FeCo5 [Cmmm], (010) surface, 10.5 Å film by DFT (r2SCAN) → net moment 2.02 μB/atom
monoclinic Al₂Ni₃Co₂(100) surface [C2/m, monoclinic], 7.5 Å thin film by DFT (r2SCAN) → net moment 0.64 μB/atom
FeSn [Cmmm] by MS-B86bl → net moment 0.99 μB/atom
Co₃Nb, (0001)-oriented film, approx. thickness 14 Å, Cu instead of the outermost Co by vdW-DF2 → net moment 0.11 μB/atom
clinopyroxene FeLiSi₂O₆ [C2/c, monoclinic] by HLE16 (remark: not the ground state) → net moment 0.50 μB/atom
rhombohedral CoRh₃Ru₃ [R3m, rhombohedral] by DFT (PBEsol) → net moment 0.27 μB/atom
V4Ni2P3 [Amm2], (010) surface, 5.2 Å film by DFT (PBEsol) → net moment 0.14 μB/atom
Na2UO3 [C2/m], (010) surface, 10.2 Å film by hybrid DFT (HSE06) → net moment 0.33 μB/atom
monoclinic Ni₅Fe₂(100) surface [C2/m, monoclinic], 5.0 Å thin film by DFT (PBEsol) → net moment 1.28 μB/atom
Cu₂LaP₂, (101̄1)-oriented film, around 12 Å in thickness, indices relative to the ordered structure's axes, outermost La exchanged for Gd by DFT (PBEsol) → net moment 0.70 μB/atom
orthorhombic Ce₂LiO₃H(100) surface [Immm, orthorhombic], 3.4 Å thin film by BEEF-vdW → net moment 0.27 μB/atom
monoclinic Ni₄Pt₅ [C2/m, monoclinic] by DFT (r2SCAN) → net moment 0.63 μB/atom
orthorhombic AgCeSi₂ [Cmcm, orthorhombic] by DFT (PBEsol) → net moment 0.07 μB/atom
rhombohedral V₃NbTe₈ [R3̄m, rhombohedral], isolated sheet, 1 monolayer by r²SCAN+rVV10 → net moment 0.35 μB/atom
HfCrAuSi2 [I-4m2] by DFT (r2SCAN) → net moment 0.63 μB/atom
monoclinic FeCaO₂Cl [C2/m, monoclinic] by DFT (r2SCAN) → net moment 1.00 μB/atom
tetragonal GaMnGe [P4/nmm, tetragonal] by DFT-LDA → net moment 0.48 μB/atom; vs experiment: saturation moment per atom 0.5533 μB (4.2 K, saturation magnetization)
monoclinic MnPSe₄ [C2/m, monoclinic], isolated sheet, 2 monolayers by DFT (PBEsol) → net moment 0.37 μB/atom
tetragonal Pt₈Co(100) surface [I4/mmm, tetragonal], 8.2 Å thin film by DFT (r2SCAN) → net moment 0.57 μB/atom
cubic NpCs₂Br₆(111) surface [Fm3̄m, cubic], 19.0 Å thin film by DFT (r2SCAN) → net moment 0.33 μB/atom
tetragonal FeCaPN(100) surface [P4/nmm, tetragonal], 5.4 Å thin film by DFT (r2SCAN) → net moment 0.33 μB/atom
tetragonal W₂Mo₂TiHfO₁₈ [I4mm, tetragonal] by DFT (PBEsol) (remark: doubtful: two programs disagree under PBEsol) → net moment 0.15 μB/atom
monoclinic Pt₄PdMn [C2/m, monoclinic] by PBEsol+SOC (remark: not the ground state) → net moment 0.70 μB/atom
tetragonal NiNbSi₂ [P4/nmm, tetragonal] by HISS → net moment 0.20 μB/atom
cubic ReSrF₆(110) surface [Fm3̄m, cubic], 9.2 Å thin film by r²SCAN+rVV10 → net moment 0.38 μB/atom
Co4Ni [Immm] by TM → net moment 1.48 μB/atom
Hf5Fe4Cu [P4/mmm], (110) surface, 8.7 Å film by HISS → net moment 0.41 μB/atom
orthorhombic Pt₂NiCo₅ [Amm2, orthorhombic] by DFT (r2SCAN) → net moment 1.39 μB/atom
orthorhombic MoUB₄ [Cmmm, orthorhombic] by PBEsol+SOC (remark: doubtful) → net moment 0.03 μB/atom
tetragonal MnAuCs₂Br₆(100) surface [I4/mmm, tetragonal], 3.9 Å thin film by DFT (r2SCAN) → net moment 0.40 μB/atom
monoclinic CuAg₂Co₂(001) surface [C2/m, monoclinic], 5.5 Å thin film by HSE12s → net moment 0.90 μB/atom
Co2Pt [C2/m], (100) surface, 3.9 Å film by PBEsol+SOC → net moment 1.40 μB/atom